Computed values

rev-vdW-DF2 run on hexagonal boron nitride, (0001) in-plane biaxial strain of -2.4% finished: calculated smallest direct gap = 3.709 eV; vs experiment: BN (hexagonal (h-BN), P63/mmc): smallest direct gap 6.45 eV (film, doped, 300 K, photocurrent excitation spectroscopy)
HSE06@PBE run on wurtzite ZnO (P63mc), at 20 GPa finished: calculated smallest direct gap = 2.753 eV; vs experiment: ZnO (P63mc) at ambient pressure: band gap 3.2 eV (bulk)
PBEsol run on Y2ScInN4 (P2/m), -2.4% biaxial strain in the (001) plane, other dimensions held finished: calculated smallest direct gap = 0.611 eV
B3LYP run on InGaSeTe (P-6m2), -0.5% biaxial strain in the (0001) plane finished: calculated smallest direct gap = 0.974 eV
HSE06@PBE run on AlGaO3 (Cm, no. 8) finished: calculated smallest direct gap = 4.958 eV; vs experiment: AlGaO3 (alloy, R-3c): band gap 6.45 eV (film, XPS energy-loss onset)
LDA run on CdI2 (cadmium diiodide), two-dimensional structure finished: calculated smallest direct gap = 2.581 eV
rSCAN run on Sc2O2Te (I4/mmm, no. 139), +1% [001] uniaxial strain finished: calculated smallest direct gap = 1.901 eV
PBE run on NaMnF4 (P21/c), spins alternating (001) planes finished: calculated smallest direct gap = 1.654 eV